{"formula": "Y8C3I9", "sg": "C2/m", "xc": "r²SCAN+rVV10", "net magnetization [μ_B/atom]": 0.00}
{"formula": "WO2F2", "sg": "Fmm2", "xc": "HSE06 hybrid DFT", "theoretical energy gap [eV]": 4.16}
{"formula": "half-Heusler LiCdAs", "case": "temperature: 300, grain: 50", "xc": "Boltzmann equation in r²SCAN", "κ_l,avg (300 K, phonon BTE, r2SCAN) [W/mK]": 7.51, "lattice thermal conductivity along the least conductive direction at room temperature (BTE, r2SCAN) [W/mK]": 7.51, "κ_L anisotropy (max/min) at room temperature from the r²SCAN phonon BTE": 1.00, "r2SCAN BTE mode-averaged phonon linewidth normalized by frequency at room temperature [%]": 3.0, "ratio of coherence conductivity κ_c to total lattice thermal conductivity κ_L at room temperature (BTE with the r2SCAN functional) [%]": 1, "lattice thermal conductivity κ_L at room temperature with 50 nm grains (r2SCAN) [W/mK]": 2.1}
{"formula": "Ti3Os", "sg": "Pm-3n", "xc": "r2SCAN meta-GGA", "density [g/cm3]": 8.87, "E_hull (compound itself excluded from the hull) [meV/atom]": 120, "cohesive energy [eV per atom]": 5.86, "total density of states (TDOS) at E_F [per eV per atom]": 1.12}
{"formula": "B11 TiAg", "sg": "P4/nmm", "experiment": "TiAg (P4/mmm): volume 17.17 Å³/atom (diffraction)", "xc": "r2SCAN meta-GGA", "mean atomic volume [Å^3/atom]": 17.1}
{"formula": "BaAgH", "sg": "Cmcm", "case": "compare: mixture", "xc": "RPBE", "V_RPBE [Å^3/atom]": 26.88, "RPBE formation energy [eV per atom]": -0.325}
{"formula": "Dy4TiS6", "sg": "C2/m", "xc": "r2SCAN meta-GGA", "density [g/cm3]": 6.16, "E_hull (compound itself excluded from the hull) [meV/atom]": 36, "total density of states (TDOS) at E_F [per eV per atom]": 0.25}
{"formula": "Bi2S3", "sg": "P6_3mc", "experiment": "Bi2S3 (Pnma): smallest direct gap 1.7 eV (electrodeposited film)", "xc": "evGW0 from r²SCAN", "minimum direct band gap (evGW0) [eV]": 1.44}